DFT results

At the HSE level, In2GaAl2As5 (Imm2) shows a calculated band gap of 1.37 eV.
According to r²SCAN, La₂PtTe (R3̄m) has a calculated band gap of 0.00 eV.
According to HSE, InGaSe₃ (Cc) has a calculated band gap of 1.79 eV.
At the GGA-PBEsol level, MoB3 (R-3m) (+1.6% biaxial strain in the (0001) plane) shows a calculated band gap of 0.00 eV.
At the GW (G0W0@r2SCAN) level, Cd₃Zn₃S₂Te₄ (P3m1) (+1.12% shear, axes [11̄00] and [0001]) shows a calculated band gap of 1.01 eV.
At the OFR2 level, HfRhPt (P6₃/mmc) shows a calculated band gap of 0.00 eV.
At the optB88-vdW level, Ca₂CdTe₂S (Immm) (fixed Ca₂MgTe₂S cell) shows a calculated band gap of 0.73 eV.
At the HSE level, MgIr₂Ga (Fm3̄m) shows a calculated band gap of 0.00 eV.
According to HSE, CrWMo₂Pt₈ (I4/mmm) has a calculated band gap of 0.00 eV.
At the HSE level, Ag₃VTe₄ (P4̄3m) (-1% biaxial strain parallel to (110)) shows a calculated band gap of 1.33 eV.
At the HSE level, RbPtO₆I (P312) (+1.6% (112̄0) biaxial strain, out-of-plane dimension fixed) shows a calculated band gap of 3.71 eV.
At the r²SCAN level, Pt2MgGa (P4/mmm) shows a calculated band gap of 0.00 eV.
At the HSE level, WAs₂ (C2/m) (-0.5% biaxial strain parallel to (001)) shows a calculated band gap of 0.00 eV.
At the PBEsol+D3(BJ) level, Ba2MgS2I2 (I4/mmm) shows a calculated band gap of 2.22 eV.
At the HSE level, Li₂AcBSe₃S (Cm) shows a calculated band gap of 2.31 eV.
Measurements on unstrained Ga2SeTe2 (defect zincblende, vacancies without long-range order, F-43m) find a band gap of 1.27 eV (optical transmission and reflectance). According to HSE, Ga2SeTe2 (Cc) (-1.5% biaxial strain in the (010) plane) has a calculated band gap of 1.89 eV.
At the SCAN level, TaCo₃S₄ (P4̄3m) (fixed VCo₃S₄ cell) shows a calculated band gap of 0.00 eV.
At the HISS level, V₅Mo (P3̄m1) (+2.4% (0001) biaxial strain, out-of-plane dimension fixed) (remark: doubtful: it relaxed to a cell whose proportions differ from the given one's by over 8%) shows a calculated band gap of 0.00 eV.
According to r²SCAN, BaCuP (P6̄m2) has a calculated band gap of 0.17 eV.
According to HSE, InGa₂N₃ (P3m1) (fixed InAl₂N₃ cell) has a calculated band gap of 1.88 eV.
According to DFT-LDA, TiMo₂Al (F4̄3m) has a calculated band gap of 0.00 eV.
At the DFT-LDA level, Ca₃PbF₈ (Pm3̄m) (+1.6% (001) biaxial strain, out-of-plane dimension fixed) shows a calculated band gap of 4.74 eV.
At the HISS level, K₄AuI₂Cl (P2/m) shows a calculated band gap of 3.81 eV.
Measurements on unstrained GeTe (R3m) find an optical gap of 0.8 eV (crystalline, approximate absorption edge, probably Burstein-shifted above the true gap). At the HSEsol level, rhombohedral GeTe (+1.8% shear, axes [112̄0] and [11̄00]) shows a calculated band gap of 0.58 eV.